First-principles data

formula	symmetry	case	theory	remark	result	experiment
Li2TaSbO6	R-3	-	DFT (PBE)	-	electron effective mass 0.66 mₑ	-
YSc2InN4	Cm	+1% axial strain in the [100] direction	DFT (PBEsol)	-	first-shell Sc bond distance (max.) 2.382 Å; average transverse strain -0.201 %	-
Sr2HfNbO6	P4/mmm	at 9 GPa	DFT (PBEsol)	-	average DOS within approximately ±0.2 eV of the Fermi level 0.197 states/eV per atom	-
In4AsP3	P-43m	-	DFT-LDA	-	computed band gap Eg 0.3 eV	-
CoCuSnBi	P3m1	same cell size and shape as AuCuSnBi	DFT (PBE)	-	magnetic moment 0.1 μ_B/atom	-
TlInAsBr	Fmmm	-	DFT (PBE)	-	V/N 31 Å³/atom	-
HfSTe	-	sheet, +0.75% biaxial strain in its plane	PET-MAD-S 1.6+D3(BJ) (machine-learned potential)	-	ΔE vs. the undeformed cell 1.111 meV atom⁻¹; mean in-plane stress (σxx + σyy)/2 (negative in compression) 0.605 N/m	-
manganese metagermanate ilmenite	-	+0.8% (0001) biaxial strain	PET-OMat-S (machine-learned potential)	-	V/N 11 Å³/atom	unstrained MnGeO3 (Pbca): volume = 12.07 Å³/atom (diffraction)
TiAuCu2	P4/mmm	-	DFT (PBEsol)	-	formation enthalpy -0.1 eV atom⁻¹	-
SnSi5Ge6	C2	+1% (010) biaxial strain	HSE06@PBE	-	computed lowest direct bandgap 1.054 eV	-
InAl6Sb5As2	Imm2	-	optB88-vdW	doubtful: it includes the strain energy of another functional's geometry	formation enthalpy -0.3 eV atom⁻¹	-
Au2MnGeS4	I-42m	-	DFT (PBEsol)	-	magnetic moment 0.6 μ_B/atom	-